[optB86b-vdW] AlSb (aluminum antimonide) (space group No. 216): shear modulus (Hill average) = 28.39 GPa, Young's modulus (Hill average) = 72.01 GPa, elastic constant C11 = 77.96 GPa, elastic constant C12 = 38.73 GPa, elastic constant C44 = 36.37 GPa [lab value: shear modulus 31.9 GPa, Young's modulus 79.4 GPa (zincblende, isotropic polycrystal average), C11 89.4 GPa (cubic ZnS structure), C12 43.41 GPa (single crystal, 298 K), C44 41.5 GPa (single crystal, 298 K, adiabatic)]
[MACE-MPA-0 (machine-learned potential)] FeZrH₂ (space group No. 63): shear modulus (Hill average) = 51.80 GPa, Young's modulus (Hill average) = 140.9 GPa, highest zone-centre vibration of the computed cell = 1414 cm⁻¹, Poisson's ratio (Hill average) = 0.360, longitudinal speed of sound in a polycrystal = 5.875 km/s, transverse speed of sound in a polycrystal = 2.750 km/s
[MACE-MPA-0 (machine-learned potential)] ZnNi₂Ge (space group No. 225): shear modulus (Hill average) = 18.99 GPa, Young's modulus (Hill average) = 54.59 GPa, elastic constant C11 = 146.6 GPa, elastic constant C12 = 144.3 GPa, elastic constant C44 = 57.96 GPa, Poisson's ratio (Hill average) = 0.437
[PET-OMAD-S (machine-learned potential)] HgKNaTe₂ (space group No. 115): shear modulus (Hill average) = 5.82 GPa, Young's modulus (Hill average) = 16.14 GPa, elastic constant C11 = 32.41 GPa, elastic constant C12 = 19.43 GPa, elastic constant C13 = 19.61 GPa, elastic constant C33 = 30.40 GPa
[rigid-ion Morse (force field)] SnTiSr₂O₆ (space group No. 225): shear modulus (Hill average) = 93.04 GPa, Young's modulus (Hill average) = 234.3 GPa, elastic constant C11 = 265.0 GPa, elastic constant C12 = 110.4 GPa, elastic constant C44 = 105.3 GPa, Poisson's ratio (Hill average) = 0.259
[rVV10] GeSb₂S₄ (space group No. 160): shear modulus (Hill average) = 23.13 GPa, Young's modulus (Hill average) = 58.09 GPa, elastic constant C11 = 91.19 GPa, elastic constant C12 = 31.14 GPa, elastic constant C13 = 24.09 GPa
[optB88-vdW] cubic aluminum nitride (space group No. 216): shear modulus (Hill average) = 119.4 GPa, Young's modulus (Hill average) = 296.0 GPa, elastic constant C11 = 276.0 GPa, elastic constant C12 = 145.7 GPa, elastic constant C44 = 179.1 GPa [lab value: AlN (P63mc): shear modulus 131 GPa (ceramic, average over several tests, plate impact tests), Young's modulus 320 GPa (295 K, ultrasonic pulse-echo overlap)]
[GFN1-xTB (tight binding)] 2H-Si₀.₅Ge₀.₅: shear modulus (Hill average) = 38.12 GPa, Young's modulus (Hill average) = 97.91 GPa, elastic constant C11 = 133.2 GPa, elastic constant C12 = 52.18 GPa, elastic constant C13 = 39.79 GPa, elastic constant C33 = 150.7 GPa
[PET-MAD-S 1.6+D3(BJ) (machine-learned potential)] Au₃CsSbCl (space group No. 156) (remark: doubtful: it relaxed to a cell whose proportions differ from the given one's by over 8%): shear modulus (Hill average) = 4.91 GPa, Young's modulus (Hill average) = 13.63 GPa, elastic constant C11 = 32.59 GPa, elastic constant C12 = 21.41 GPa, elastic constant C13 = 14.03 GPa, elastic constant C33 = 23.20 GPa
[PBE] ScLiTl₂F₆ (space group No. 225), at 6 GPa: shear modulus (Hill average) = 25.56 GPa, Young's modulus (Hill average) = 68.63 GPa, elastic constant C11 = 94.04 GPa, elastic constant C12 = 61.91 GPa, elastic constant C44 = 34.90 GPa
[PBE] AlGa₂P₂Sb (space group No. 156) (remark: doubtful): shear modulus (Hill average) = 31.87 GPa, Young's modulus (Hill average) = 81.56 GPa, elastic constant C11 = 101.4 GPa, elastic constant C12 = 47.92 GPa, elastic constant C13 = 30.34 GPa, elastic constant C33 = 135.8 GPa
[PET-OMat-S (machine-learned potential)] NiCo₃Fe₄ (space group No. 229): shear modulus (Hill average) = 43.37 GPa, Young's modulus (Hill average) = 119.7 GPa, elastic constant C11 = 175.3 GPa, elastic constant C12 = 163.1 GPa, elastic constant C44 = 116.8 GPa
[MACE-MPA-0 (machine-learned potential)] Pb₂ZrTiO₆ (PZT 50/50) (space group No. 123): shear modulus (Hill average) = 78.98 GPa, Young's modulus (Hill average) = 204.6 GPa, elastic constant C11 = 272.3 GPa, elastic constant C12 = 122.6 GPa, elastic constant C13 = 105.8 GPa, elastic constant C33 = 283.2 GPa [lab value: PbZr0.5Ti0.5O3 (alloy): shear modulus 30 GPa (ceramic, sample possibly porous)]
[r²SCAN] CoAs (cobalt arsenide) (space group No. 186) (remark: doubtful): shear modulus (Hill average) = 37.78 GPa, Young's modulus (Hill average) = 101.6 GPa, energy relative to the Pnma structure = 373.8 meV/atom, Poisson's ratio (Hill average) = 0.345, longitudinal speed of sound in a polycrystal = 4.618 km/s, transverse speed of sound in a polycrystal = 2.249 km/s
[MACE-MPA-0 (machine-learned potential)] ordered FeGe₀.₂₅Si₀.₇₅ (space group No. 146): shear modulus (Hill average) = 117.2 GPa, Young's modulus (Hill average) = 286.6 GPa, elastic constant C11 = 331.3 GPa, elastic constant C12 = 103.0 GPa, elastic constant C13 = 91.35 GPa, elastic constant C33 = 318.9 GPa
[PET-OMAD-S (machine-learned potential)] AlGaIn₆As₈ (space group No. 6): shear modulus (Hill average) = 25.93 GPa, Young's modulus (Hill average) = 67.15 GPa
[rigid-ion Morse (force field)] BaSr2O3 (space group P-3m1): shear modulus (Hill average) = 36.64 GPa, Young's modulus (Hill average) = 93.37 GPa, elastic constant C11 = 113.9 GPa, elastic constant C12 = 39.00 GPa, elastic constant C13 = 52.96 GPa, elastic constant C33 = 102.5 GPa
[MACE-MPA-0+D3(BJ) (machine-learned potential)] GaScMgO₄ (space group No. 160): shear modulus (Hill average) = 64.60 GPa, Young's modulus (Hill average) = 170.9 GPa, elastic constant C11 = 253.6 GPa, elastic constant C12 = 134.5 GPa, elastic constant C13 = 109.7 GPa, elastic constant C33 = 237.7 GPa
[PET-OMat-S+D3(BJ) (machine-learned potential)] In2BN3 (space group Cmc21): shear modulus (Hill average) = 92.39 GPa, Young's modulus (Hill average) = 236.6 GPa, Poisson's ratio (Hill average) = 0.280, longitudinal speed of sound in a polycrystal = 6.656 km/s, transverse speed of sound in a polycrystal = 3.677 km/s, elastic Debye temperature = 541.4 K
[SevenNet-l3i5 (machine-learned potential)] LuScF₆ (space group No. 10): shear modulus (Hill average) = 41.56 GPa, Young's modulus (Hill average) = 108.9 GPa, Poisson's ratio (Hill average) = 0.310, longitudinal speed of sound in a polycrystal = 5.352 km/s, transverse speed of sound in a polycrystal = 2.809 km/s, elastic Debye temperature = 396.2 K
[PET-OMat-S (machine-learned potential)] Hf3Nb3CN5 (space group P3m1): shear modulus (Hill average) = 133.0 GPa, Young's modulus (Hill average) = 341.4 GPa, elastic constant C11 = 433.1 GPa, elastic constant C12 = 161.2 GPa, elastic constant C13 = 196.2 GPa, elastic constant C33 = 387.2 GPa
[PBE] MgB₂TiO₆ (space group No. 148): shear modulus (Hill average) = 84.11 GPa, Young's modulus (Hill average) = 210.5 GPa, elastic constant C11 = 330.1 GPa, elastic constant C12 = 93.47 GPa, elastic constant C13 = 70.10 GPa
[PBEsol] InAlO3 (space group P63/mmc): shear modulus (Hill average) = 91.21 GPa, Young's modulus (Hill average) = 237.0 GPa, elastic constant C11 = 298.4 GPa, elastic constant C12 = 151.6 GPa, elastic constant C13 = 138.6 GPa
[EAM (force field)] L12 FeNi₃ (space group No. 221): shear modulus (Hill average) = 69.89 GPa, Young's modulus (Hill average) = 182.9 GPa, elastic constant C11 = 202.1 GPa, elastic constant C12 = 137.8 GPa, elastic constant C44 = 116.8 GPa, Poisson's ratio (Hill average) = 0.308 [lab value: C11 246 GPa (298 K), C12 148 GPa (298 K), C44 124 GPa (298 K)]